How well do first-principles methods describe HoBi (Fm-3m)?

Formation energy: calculated: r²SCAN+rVV10 -1.097 eV/atom; GGA-PBE -0.857 eV/atom; r²SCAN -1.086 eV/atom; PET-OMat-S (machine-learned potential) -0.814 eV/atom | lab: -220.6 kJ/mol, or -1.143 eV/atom (formation enthalpy, powder, 298 K, Knudsen effusion mass spectrometry); -224 kJ/mol, or -1.161 eV/atom (formation enthalpy, powder, 298 K, high-temperature direct synthesis calorimetry)
Volume: calculated: r²SCAN 30.88 Å³/atom; r²SCAN+rVV10 30.48 Å³/atom; PET-OMat-S (machine-learned potential) 31.4 Å³/atom; rev-vdW-DF2+U 31.85 Å³/atom; GGA-PBEsol 30.96 Å³/atom; GGA-PBE 31.29 Å³/atom; PBE+U 32.72 Å³/atom; SevenNet-0 (machine-learned potential) 31.53 Å³/atom | lab: 30.20 Å³/atom (diffraction)
Thermal expansion at 300 K: calculated: GGA-PBEsol 11.7 10⁻⁶/K; PBEsol, quasi-harmonic to first order 11.1 10⁻⁶/K | lab: 10.5 10⁻⁶/K (300 K)
Band gap: calculated: GGA-PBE 0.00 eV; WC 0.00 eV; rev-vdW-DF2+U 0.00 eV; PBE+U 0.00 eV; GGA-PBEsol 0.00 eV; r²SCAN 0.00 eV | lab: 0 eV (metallic, no gap)
Lattice constant a: calculated: GGA-PBEsol 6.28 Å | lab: 6.225 Å (powder X-ray diffraction at room temperature)